Formula & Space group & System & Functional & Volume per atom [Å³ per atom] & measured \\
\hline
Ti4TaNb2Al9 & Pmmm & +1% biaxial strain in the (010) plane & LDA & 16 & - \\
TiNbO₄ & I4̄m2, tetragonal & - & r²SCAN & 12 & - \\
InAlSb2 & P-4m2 & -1.5% biaxial strain in the (001) plane & r²SCAN & 32 & - \\
Fe3Si & P63/mmc & - & MACE-MPA-0 (machine-learned potential) & 11 & Fe3Si (Fm-3m): volume 11.24 Å³/atom (diffraction) \\
V₉Ag₃O₁₆ & P4̄m2, tetragonal & - & PBE+U & 12 & - \\
ZrSi₃O₈ & R3m, rhombohedral & at 1.5 GPa & rigid-ion Morse (force field) & 20 & - \\
Ba₂Hf₂Se₃Te₃ & P6̄m2, hexagonal & at 1 GPa & SevenNet-l3i5 (machine-learned potential) & 32 & - \\
seifertite (SiO2) & Pbcn & - & PET-OMat-S (machine-learned potential) & 8 & SiO2 (P3221): volume 12.54 Å³/atom (diffraction) \\
TaNb2N3 & Immm & - & GGA-PBE & 11 & - \\
calcite-type SrCO3 & R-3c & +3% uniaxial strain along [1-100] & r²SCAN & 15 & unstrained SrCO3 (Pnma): volume 12.84 Å³/atom (diffraction) \\
CaMg2Bi2 & P-3m1 & - & r²SCAN & 30 & volume 29.76 Å³/atom (diffraction) \\
Cd₄HgS₂Te₃ & Cm, monoclinic & -2% biaxial strain in the (100) plane & Stillinger-Weber (force field) & 29 & - \\
ZrMg & Pm3̄m, cubic & - & GGA-PBE & 22 & - \\
CaMoS₂Cl & I4̄m2, tetragonal & +1.5% uniaxial strain along [100] & LDA & 23 & - \\
Ga₃AlP₂Sb₂ & Pmm2, orthorhombic & - & GGA-PBE & 25 & - \\
Cs₂BaHfS₄ & P3̄m1, trigonal & - & RPBE & 33 & - \\